compound  symmetry  case  theory  remark  result  experimental value
Zr2CS MAX phase  P63/mmc  +3% biaxial strain in the (10-10) plane, other dimensions held  DFT-r2SCAN  -  electrical resistivity at 300 K 21 micro-ohm cm  unstrained Zr2CS (211 MAX phase, hexagonal, P63/mmc): resistivity = 176 μΩ cm (ceramic, 99.2% dense, 293.15 K, four-probe)
Sn2PbSi  C2, #5  -  rev-vdW-DF2  -  average DOS within approximately ±0.2 eV of the Fermi level 0.109 states/eV per atom  -
CrMnCoSi  F-43m  -  PBEsol+SOC  doubtful  average DOS within approximately ±0.2 eV of the Fermi level 0.303 states/eV per atom; largest atomic spin magnetic moment 2.429 μB; largest absolute orbital contribution to an atom's magnetic moment 0.025 μB  -
ZnMoN2  P6_3/mmc, #194  under biaxial strain of -1.5% in the (10-10) plane  AM05  -  mean atomic volume 9 Å³/atom  -
SnMoS4  Cm, #8  -  DFT (LDA)  -  mean atomic volume 19 Å³/atom  -
MgZn5S3Se3  P3m1  -  DFT-PBEsol  -  enthalpy of formation -0.8 eV per atom  -
MnCo2Sn4  R-3m  -  BLYP  -  average DOS within approximately ±0.2 eV of the Fermi level 0.402 states/eV per atom  -
B2PSb  R3m, #160  [11-20] axis strained by +2%, remaining dimensions unchanged  DFT-HSE06  -  calculated E_gap 0.8 eV  -
Sc4P3S  Cmmm, #65  -  DFT-HSE06  -  K0 106 GPa  -
WNb3Si3Ge  Pm, #6  -  DFT-HSE06  -  calculated E_gap 0.0 eV  -
beta-NaFeO2-type zinc germanium nitride  -  under uniaxial strain of +1% in the [100] direction  DFT-HSE06  -  calculated E_gap 3.3 eV  unstrained ZnGeN2 (orthorhombic, Pna21): band gap = 3.3 eV
SrHgSi  P63/mmc  -  PET-MAD-S 1.6 (machine-learned potential)  -  mean atomic volume 26 Å³/atom  -